DFT results

We ran DFT-PBEsol on orthorhombic ZnCd₄Te₅ (space group Imm2) and found that its calculated smallest direct gap is 0.704 eV. In experiments on Cd0.8Zn0.2Te (alloy, F-43m), the optical gap is 1.57 eV (300 K, transmission cut-on energy, optical transmission).
We ran vdW-DF-cx on rhombohedral TaLaCa₂O₆ (space group R-3) and found that its calculated smallest direct gap is 4.052 eV.
We ran TASK on Y2ZnGeN4 (space group I-4) and found that its calculated smallest direct gap is 3.597 eV.
We ran DFT (r2SCAN) on trigonal Cd₂SrP₂ (space group P-3m1) and found that its calculated smallest direct gap is 1.212 eV. In experiments on it, the band gap is 1.29 eV (a direct gap, at 298 K, by photoluminescence, on a powder).
When 2H-tin(IV) sulfide (space group P-3m1) (uniaxially strained by +0.8% along [11-20]) is calculated with TASK, the calculated smallest direct gap is 2.692 eV. When unstrained SnS2 (CdI2 type (C6), P-3m1) is measured, the smallest direct gap is 2.88 eV (direct transition, optical absorption).
We ran hybrid DFT (HSE06) on Al2SSe2 (space group Cc) (+2% biaxial strain in the (010) plane) and found that its calculated smallest direct gap is 3.448 eV.
We ran DD-RSH-CAM on rhombohedral AuBa₂Sb (space group R-3m) and found that its calculated smallest direct gap is 1.234 eV.
We ran HSE06+D3(BJ) on trigonal Sn₃TiS₃Se₅ (space group P3m1) (uniaxially strained by +1.6% along [1-100]) (remark: doubtful: the cells may differ in a second way, such as a distortion that only some of them made, so their differences needn't come from the stated change) and found that its calculated smallest direct gap is 1.091 eV.
We ran r2SCAN+D3(BJ) on rhombohedral tungsten disulphide (uniaxial ε_[1-100] = -2.4%, ε_⊥ = 0) and found that its calculated smallest direct gap is 2.152 eV. Experimentally, unstrained WS2 (3R, R3m) has a smallest direct gap of 2.06 eV (77 K, A exciton transition energy, exciton binding not added).
We ran GLLB-SC on rhombohedral SnNa₂GeCl₆ (space group R3) (uniaxially strained by -1% along [1-100]) and found that its calculated smallest direct gap is 5.845 eV.
We ran B3LYP on trigonal Sn₃HfSSe₇ (space group P3m1) (+1.2% biaxial strain parallel to (0001)) and found that its calculated smallest direct gap is 2.011 eV.
When cubic Zn₃MgSe₄ (space group P-43m) is calculated with hybrid DFT (HSE06), the calculated smallest direct gap is 2.601 eV, the harmonic average of the effective mass of holes over crystal directions is 0.340 m_0, the Voigt–Reuss–Hill shear modulus is 25.08 GPa, the E_VRH is 65.90 GPa, the elastic stiffness c11 is 79.69 GPa and the elastic stiffness c12 is 48.78 GPa.